Simulation summary

compound; symmetry; system; method; result; observed
In2AlS4; Fd-3m; -; r²SCAN; mean atomic volume 21.8 Å³/atom; -
Rb₄ThSe₈; I4̄; -; r2SCAN+rVV10; net spin moment 0.00 μ_B/atom; -
Ag3AuGa4Te8; P-4; -; r2SCAN+rVV10; "elastic shear modulus 18 GPa; Young's modulus of elasticity 49 GPa"; -
Cs3AlO3; P21/c; temperature: 300; Boltzmann equation in the hybrid HSE06; "direction-averaged lattice thermal conductivity κ_lat at 300 K from the HSE06 phonon BTE 0.49 W/m·K; κ_L along the lowest-κ direction at 300 K (HSE06, BTE) 0.36 W/m·K; HSE06 Boltzmann-transport lattice thermal conductivity anisotropy (highest/lowest direction) at 300 K 1.81; average phonon linewidth-to-frequency ratio at 300 K from the Boltzmann transport equation with HSE06 6.82 %; wave-like tunneling fraction of κ_L at 300 K from the Boltzmann transport equation with HSE06 42.17 %"; -
MgCo2; P63/mmc; -; r²SCAN; net spin moment 1.06 μ_B/atom; -
PtO₂; R3̄m; -; optB86b-vdW; net spin moment 0.00 μ_B/atom; -
AgCuB₂S₄; I4̄; -; r2SCAN+rVV10; "elastic shear modulus 45 GPa; Young's modulus of elasticity 118 GPa"; -
MgBe₂N₂; P3̄m1; -; HSE06; computed band gap 5.42 eV; -
ScMo₂; P6₃/mmc; -; r²SCAN; "ρ_calc 7.25 g/cc; ΔE vs. competing phases 37 meV/atom; atomisation energy per atom 5.06 eV per atom; DOS at the Fermi level 1.07 per eV per atom"; -
As₂TeO₈; P2₁/c; -; a photodiode's simulation (drift-diffusion, with HSE06's gap and AMSET on r2SCAN's bands); "photodiode 3 dB bandwidth 9.91 GHz; product of 3 dB bandwidth and QE 9.91 GHz; saturation photocurrent per unit area 1082.8 A/cm²; quantum efficiency η at λ = 266 nm 100 %"; -
Hg₄SiSe₆; C222; -; r2SCAN+rVV10; mean atomic volume 27.9 Å³/atom; Hg4SiSe6 (Cc): volume 25.87 Å³/atom (diffraction)
Sr2ZnSbO6; Fm-3m; -; r²SCAN; "√⟨v_F²⟩ 2.57 10⁵ m/s; Drude plasma frequency for E ∥ a 2.46 eV; plasma frequency ω_p along b 2.46 eV; plasma frequency for light polarized along c 2.46 eV"; -
Mg₂VWO₆; P1; -; r2SCAN+U; mean atomic volume 10.6 Å³/atom; -
HfNbO₃N; P2₁; -; G₀W₀@r2SCAN; computed fundamental band gap from G₀W₀ 3.73 eV; -
SiTe; Cmc2₁; -; Boltzmann equation in r2SCAN+rVV10; "coherence fraction κ_C/(κ_P + κ_C) at 300 K from r2SCAN BTE calculations 0.25 %; max/min LTC anisotropy at 300 K (DFT-r2SCAN + BTE) 8.82; lowest directional κ_L at 300 K (r2SCAN, phonon BTE) 1.58 W/m·K; average phonon linewidth-to-frequency ratio at 300 K from the Boltzmann transport equation with r2SCAN 0.77 %; BTE-calculated mean phonon thermal conductivity κ_ph at 300 K using the r²SCAN functional 9.58 W/m·K; mean phonon thermal conductivity κ_ph at 300 K and 20 nm grain size calculated using r2SCAN with van der Waals corrections 3.79 W/m·K"; -
ordered Ga₀.₇₅Al₀.₂₅; Pm3̄m; -; G₀W₀@r2SCAN; "G0W0 electron lifetime at 2 eV 16.7 fs; electron IMFP at 2 eV (G0W0) 30.4 nm; electron IMFP at 5 eV (G0W0) 5.0 nm; G0W0 hole lifetime at 2 eV 14.7 fs; inelastic scattering length of holes at 2 eV in the G0W0 approximation 21.9 nm"; -
LaPaO4; I41/amd; -; HSE06; computed band gap 4.60 eV; -
SrVB2O6; R-3; temperature: 300, grain: 50; Boltzmann equation in PET-OMat, on a structure that the potential relaxed and DFT didn't; "off-diagonal share of the lattice thermal conductivity at 300 K in an MLIP-based BTE calculation 9.01 %; 4-phonon scattering normalised by total scattering for heat-transporting modes at 300 K (phonon Boltzmann equation, MLFF) 6.8 %; Λ at κ_cum/κ_L = 0.5 (MLP-based phonon BTE, 300 K) 17.5 nm; aa component of the lattice thermal conductivity tensor at 300 K (phonon Boltzmann equation, ML interatomic potential) 4.88 W/m·K; κ_L along b at 300 K (BTE, MLIP) 4.88 W/m·K; lattice thermal conductivity along [001] at 300 K obtained by solving the BTE with MLIP force constants 3.83 W/m·K"; -
ZnWMoO₆; P4₂nm; -; HSE06; computed band gap 1.84 eV; -
MoOs₃Si₄; R3; -; r²SCAN; net spin moment 0.00 μ_B/atom; -
Ba₂TaMoO₆; P4/mmm; -; r²SCAN; "spectral width of the transparent region above the lowest plasmon frequency 0.73 eV; width of the energy window where the principal components of Re ε differ in sign 0.46 eV; CIE 1976 a,b chroma 70; lightness L* 77; a* -9; b* component in CIE L*a*b* color space 69"; -
Li₂BaGa₂O₂N₂; P4₂/m; -; LDA; bulk modulus B_0 115 GPa; -
PbCl2-type CaF₂; -; -; r²SCAN; r2SCAN harmonic volumetric specific heat at 298 K 2.94 MJ/(m³·K); -
ScTi2B2N2; R-3m; -; r2SCAN, harmonic; "r2SCAN frequency of the lowest optical mode at Γ (negative values denote imaginary frequencies) 205 1/cm; highest optical phonon frequency at the Gamma point calculated with r2SCAN without LO/TO splitting 885 1/cm; r2SCAN minimum phonon frequency ω_min over cell-doubling modes (< 0 if imaginary) 121 1/cm; largest imaginary phonon frequency (r2SCAN, given as negative, 0 if none) 0 1/cm; maximum phonon frequency (r2SCAN) 885 1/cm; r²SCAN mean phonon frequency 467 1/cm"; -